First-principles data

According to r²SCAN+D4, an ultrathin sheet of gallium phosphide (GaP) (in the GaAs lattice) has a calculated minimum direct band gap of 1.862 eV. At the PBE0+D3(BJ)-ATM level, tetragonal KMgScN2 (P-4m2) ([001] axis strained uniaxially by +0.8%) shows a calculated minimum direct band gap of 4.161 eV. According to PBE+SOC, rhombohedral SnMgSe2 (R-3m) has a calculated minimum direct band gap of 0.404 eV. At the GW (G₀W₀@PBE) level, hexagonal LiBaP (P-62m) (under biaxial strain of +2.4% in the (0001) plane) shows a calculated minimum direct band gap of 1.353 eV. According to PW91, titanium dioxide(B) has a calculated minimum direct band gap of 3.008 eV. Experimentally, TiO2 (anatase, I41/amd) has a smallest direct gap of 3.98 eV (experiment quoted from earlier work). At the DFT-HSE06 level, triclinic TiGeSi2N4O2 (P1) shows a calculated minimum direct band gap of 4.154 eV. At the HSE06@PBE level, monoclinic ordered InGa0.5Al0.5O3 (Cm) shows a calculated minimum direct band gap of 3.191 eV. At the PBE0@PBE level, SnPtS4 (C2/m) (+1% biaxial strain in the (100) plane) shows a calculated minimum direct band gap of 2.546 eV. At the DFT-r2SCAN level, half-Heusler niobium iron antimonide (shear strain of +2.25% between the [001] and [110] directions) shows a calculated minimum direct band gap of 1.399 eV. According to BLYP, trigonal Na2PdC2 (P-3m1) has a calculated minimum direct band gap of 1.035 eV. Experimentally, it has a smallest direct gap of 2.09 eV (powder, diffuse reflectance). According to PBE0@PBE, a sheet of In4Te2SeS has a calculated minimum direct band gap of 2.343 eV. According to rSCAN, rhombohedral ordered AlAs0.5P0.5 (R3m) has a calculated minimum direct band gap of 2.611 eV. At the WC level, TeO3 (R-3c) shows a calculated minimum direct band gap of 1.392 eV. According to DFT (LDA), LaAlO3 (P3m1) has a calculated minimum direct band gap of 2.639 eV. In the lab, LaAlO3 (R-3c) shows a band gap of 5.6 eV (single crystal, optical measurement). At the AM05 level, MgZnO2 (R3m) shows a calculated minimum direct band gap of 1.789 eV. Experimentally, MgZnO2 (alloy, P63mc) has a band gap of 4.5 eV (film). At the PBE0@PBE level, trigonal ordered CdS0.875Se0.125 (P3m1) shows a calculated minimum direct band gap of 2.469 eV. According to WC, Mg2Cd2SeTe3 (Fmm2) (+2.4% biaxial strain in the (001) plane) has a calculated minimum direct band gap of 1.217 eV. According to SCAN, trigonal lithium indium diselenide (LiInSe2) (P3m1) has a calculated minimum direct band gap of 0.568 eV. As measured, LiInSe2 (orthorhombic, Pna21) has a band gap of 2.86 eV (direct). At the DFT-PBE level, rhombohedral ordered Mg0.2Cd0.8O (R3m) (remark: doubtful: the gap is so narrow that the bands may be crossed or inverted) shows a calculated minimum direct band gap of 0.023 eV. According to PBE0@PBE, monoclinic ordered Ge0.5Si0.5O2 (P21/c) has a calculated minimum direct band gap of 5.730 eV. At the DFT-r2SCAN level, a sheet of InS (-1.5% uniaxial strain in its plane, at right angles to a shortest lattice vector) shows a calculated minimum direct band gap of 2.256 eV. According to DFT (LDA), monoclinic Sc2In2YAlN6 (Cm) has a calculated minimum direct band gap of 1.782 eV. According to GW (G₀W₀@PBE), double perovskite Na2LiAlH6 has a calculated minimum direct band gap of 5.014 eV. At the DFT-HSE06 level, trigonal magnesium silicon nitride (MgSiN2) (P3m1) (under biaxial strain of +1% in the (0001) plane) shows a calculated minimum direct band gap of 2.617 eV. Measurements on MgSiN2 (Pna21) find a smallest direct gap of 6.35 eV (film, optical transmittance).